First-principles data

Task: estimate the r2SCAN result for Al₈Ir₇Os (space group Pm3̄m, cubic).
Answer: crystallographic density Dx 13.59 g/cc, ΔE vs. competing phases -4 meV atom⁻¹, cohesive energy per atom 6.43 eV/atom and electronic DOS g(EF) 0.10 per eV per atom

Q: What does r2SCAN give for SrCuZnAl3 (space group P-6m2)?
A: The phonon-limited resistivity at 300 K along the most conductive direction (r2SCAN) is 9.51 μΩ-cm, the r2SCAN electrical resistivity anisotropy ratio (max/min) is 1.25, the phonon contribution to the resistivity at 77 K (Ziman formula, r2SCAN meta-GGA) is 1.52 μΩ-cm, the phonon-limited temperature coefficient of resistivity α (r2SCAN, 300 K) is 0.376 % per K, the Drude mean free time of electrons at 300 K from the r2SCAN functional is 16.1 fs and the Drude plasma frequency calculated with r2SCAN is 5.27 eV.

Q: What does r2SCAN+rVV10 give for Ca2Ti3O8 (space group R-3m)?
A: The crystallographic density Dx is 3.67 g/cc, the ΔE vs. competing phases is 63 meV atom⁻¹ and the cohesive energy per atom is 6.65 eV/atom.

Q: What does fully quasi-harmonic phonons in HSE06 (with r2SCAN's k-mesh correction) give for Be2GeO4 (space group I-4)?
A: The average linear thermal expansion coefficient at 300 K (HSE06, full QHA) is 3.9 10⁻⁶/K.

Q: What does evGW0 give for CsRbAl6Ge2Sb4 (space group Pm)?
A: The calculated band gap is 0.69 eV.

Q: What does r2SCAN give for AlCaF₆Li (LiCAF)?
A: The elastic shear modulus is 39 GPa and the Young's modulus is 100 GPa.
In the lab, AlCaF6Li (P-31c) shows a Young's modulus of 110 GPa (single crystal).

Q: What does r2SCAN give for the (101) face of Al₂CS (space group I4̄2d, tetragonal) (remark: may be polar)?
A: The surface energy γ is 1.83 J/m^2.

Task: estimate the r2SCAN+U result for Li₂NiO₄Sn (space group P4₁22, tetragonal) (temperature: 300).
Answer: Γ_4ph/Γ_total of heat-carrying phonons at 300 K (r2SCAN+U, BTE) 16.1 % and Λ50 (r2SCAN+U phonon BTE, 300 K) 35.4 nm

Task: estimate the r2SCAN result for ZrMo6S8 (space group P1).
Answer: mean atomic volume 18.5 Å^3/atom

Q: What does r2SCAN give for Mg₃N₇Ti₄ (space group R3, rhombohedral)?
A: The magnetization M is 0.00 μB per atom.

Q: What does r2SCAN+U give for MgO₆TiW (space group P4₂nm, tetragonal)?
A: The calculated minimum direct band gap is 2.36 eV.

Task: estimate the r2SCAN result for NiAs-type BiPt.
Answer: mean atomic volume 23.0 Å^3/atom
Experiment gives BiPt (P63/mmc) a volume of 22.13 Å³/atom (diffraction).

Q: What does r2SCAN+rVV10 give for Mg₃Se₄V (space group Pm3̄m, cubic)?
A: The maximum magnetic moment on an individual atom is 2.59 μ_B, the spontaneous magnetization is 0.00 T and the FM stabilisation energy against the most favourable competing order is -61 meV per magnetic atom.

Task: estimate the anisotropic Eliashberg theory in r2SCAN result for NbOsSn (space group F4̄3m, cubic).
Answer: anisotropic Migdal–Eliashberg critical temperature Tc calculated with r²SCAN 12.0 K

Task: estimate the r2SCAN result for CrB-type GeY.
Answer: mean atomic volume 22.7 Å^3/atom

Task: estimate the a thermal average over PBEsol's bands (fitted to HSE06's) result for 2H-LiTaSe2 (space group P63/mmc) (carriers: holes).
Answer: HSE06 hole conductivity mass m*_cond 0.628 m_0

Q: What does r2SCAN give for B₂MnReTa (space group P4/mbm, tetragonal)?
A: The calculated band gap is 0.00 eV.

Task: estimate the r2SCAN result for CaMgMn2O4 (space group Pmn21).
Answer: crystallographic density Dx 3.64 g/cc, ΔE vs. competing phases 79 meV atom⁻¹ and cohesive energy per atom 5.13 eV/atom

Q: What does r2SCAN give for TiTa4Fe6Sb5 (space group P1)?
A: The formation energy is -0.13 eV/atom.

Task: estimate the r2SCAN result for Ca8FeGe (space group P4/nmm) (wavelength: 555, thickness: 10).
Answer: a* (CIE 1976 L*a*b*) 0.00, CIE b* 3, C* value in CIELAB colour space 3, α_sol (flat surface) 39 %, visible light transmission (VLT) at 10 nm film thickness 51 % and spectral bandwidth of optical hyperbolicity 0.00 eV

Task: estimate the r2SCAN+U result for InO₄V (space group P2₁/m, monoclinic).
Answer: formation energy -2.14 eV/atom

Task: estimate the the Bethe-Salpeter equation for an X-ray absorption spectrum (on r2SCAN's bands) result for Si2CN4 (space group P63/m) (element: C).
Answer: C K-edge XANES first-peak cross section (BSE) 5.80 Mb

Task: estimate the r2SCAN+rVV10 result for BiRhSe (space group Pbca, orthorhombic) (temperature: 300).
Answer: largest eigenvalue of κ_lat (r2SCAN, phonon BTE, T = 300 K) 12.75 W m-1 K-1, isotopically pure average lattice thermal conductivity at 300 K (r2SCAN, BTE) 11.33 W m-1 K-1, four-phonon scattering fraction for heat-carrying modes at 300 K from the Boltzmann transport equation with r2SCAN 2.7 %, MFP below which phonons contribute 50% of κ_lat at 300 K (r²SCAN, BTE) 138.3 nm, lattice contribution to the thermal conductivity along a at 300 K (Boltzmann transport, r2SCAN functional) 11.62 W m-1 K-1 and lattice thermal cond. κ_latt ∥ b (T = 300 K, r2SCAN, Boltzmann eq.) 12.75 W m-1 K-1

Task: estimate the r2SCAN result for the (111) surface of SmNiBC (space group P4/nmm) (no spin).
Answer: work function 3.73 eV

Q: What does r2SCAN give for N₂₆Sc₂₀Zr₇ (space group R3m, rhombohedral)?
A: The mean atomic volume is 11.8 Å^3/atom.

Q: What does HSE06 give for Pt₂S₃Zn (space group I4̄m2, tetragonal)?
A: The mean atomic volume is 19.1 Å^3/atom.

Task: estimate the r2SCAN, harmonic result for PtTaN2 (space group P63/mmc).
Answer: softest optical mode frequency at the Γ point (r2SCAN, negative for an unstable mode) 34 cm⁻¹, highest Γ-point phonon frequency without LO-TO splitting (r2SCAN) 792 cm⁻¹, lowest r2SCAN vibrational frequency among modes that double the unit cell (negative for an imaginary mode) -111 cm⁻¹, softest unstable phonon frequency calculated with the r2SCAN functional (negative, or 0 if there is none) -121 cm⁻¹ and highest r2SCAN phonon frequency 792 cm⁻¹

Task: estimate the r2SCAN result for ReRuP (space group Pnma).
Answer: mean atomic volume 13.2 Å^3/atom

Q: What does r2SCAN give for the (311) face of CoGe₂ (space group Cmce, orthorhombic) (spin-unpolarized)?
A: The work function is 4.69 eV.

Task: estimate the HSE06 with spin-orbit coupling result for Ag2SiO3 (space group P212121).
Answer: conduction-band density of states mass md* on the n-type side 0.50 m_0 and calculated excess of the smallest direct bandgap over the fundamental bandgap 0.00 eV

Task: estimate the r2SCAN result for BaCsSb (space group P4/nmm, tetragonal).
Answer: mean atomic volume 53.3 Å^3/atom

Task: estimate the r2SCAN result for Ba₃Hf₂O₇ (space group I4/mmm, tetragonal).
Answer: static dielectric constant κ 30.1